DFT results

formula; symmetry; case; theory; remark; highest phonon wavenumber at q = 0 (without LO–TO splitting) [1/cm]; expt.
Heusler MnRu2Si; -; -; SevenNet-l3i5 (machine-learned potential); "not the ground state; without LO-TO splitting"; 301; -
AuLi; P63/mmc, #194; -; PET-OMat-S (machine-learned potential); without LO-TO splitting; 321; -
ordered Ta0.4Nb0.6P; R-3m, #166; -; PET-OMAD-S (machine-learned potential); without LO-TO splitting; 414; -
HfSeS; P-3m1, #164; (0001) plane strained biaxially by -1.5%; PBE+D3(BJ); without LO-TO splitting; 330; -
B3N2P; P-6m2; -; GFN1-xTB (tight binding); "doubtful: it relaxed to a cell whose proportions differ from the given one's by over 8%; without LO-TO splitting"; 1625; -
chalcopyrite cadmium germanium diarsenide; -; (001) plane strained biaxially by -0.75%; LDA; without LO-TO splitting; 264; unstrained CdGeAs2 (I-42d): highest zone-centre phonon 273.7 cm⁻¹ (room-temperature micro-Raman)
LiZnAlF6; P312, #149; -; PET-MAD-S 1.6 (machine-learned potential); without LO-TO splitting; 572; -
Sc2GaN3; P-3m1, #164; -; PBEsol; without LO-TO splitting; 647; -
ordered In0.5Ga0.25Al0.25N; I-4, #82; -; PBEsol; without LO-TO splitting; 670; -
BaPbTi2S6; P4/mmm, #123; -; PET-OMat-S (machine-learned potential); without LO-TO splitting; 377; -
ordered Si0.5Ge0.5; Pmma, #51; sheared by +3.6% between the [010] and [100] axes; Tersoff (force field); without LO-TO splitting; 511; Si0.5Ge0.5 (diamond-type random alloy, Fd-3m): highest zone-centre phonon 490 cm⁻¹ (film, 300 K, Raman scattering)
α-Mg3Bi2; P-3m1; -; PW91; without LO-TO splitting; 237; -
Ta5TiC3Si3; Cm, #8; -; PET-OMAD-S (machine-learned potential); without LO-TO splitting; 748; -
Al3PAs2; Imm2, #44; in the Ga3PAs2 lattice; PBEsol; without LO-TO splitting; 425; -
NiCu2; Fm-3m, #225; -; PBE; without LO-TO splitting; 252; -
Mg2LaPO2; I4/mmm; -; SevenNet-l3i5 (machine-learned potential); without LO-TO splitting; 390; -